Computed values

Task: estimate the MACE-MPA-0 (machine-learned potential) result for a neutral N interstitial in Ti2CN [Pmm2] (32-atom cell, from the pure elements).
Answer: formation enthalpy 0.24 eV

Q: What does DFT-LDA give for the (11-20) surface of ferroelectric LiNbO3 [R3c] (5.2 Å film)?
A: The calculated E_g is 3.43 eV.
Measurements on bulk LiNbO3 (trigonal, R3c) find a band gap of 4.2 eV (single crystal).

Q: What does GGA-PBE give for rock-salt AgBr [Fm-3m]?
A: The cell volume per atom is 24.9 Å³ per atom.
Measurements on it find a volume of 24.04 Å³/atom (diffraction).

Task: estimate the GGA-PBEsol result for Be3B2O6 [P42/mnm].
Answer: crystal density 3.160 g/cm³, mean nearest-neighbor separation 1.541 Å, cell length a 4.337 Å, c lattice constant 8.082 Å and Be–neighbour distance averaged over the 6 closest atoms 1.960 Å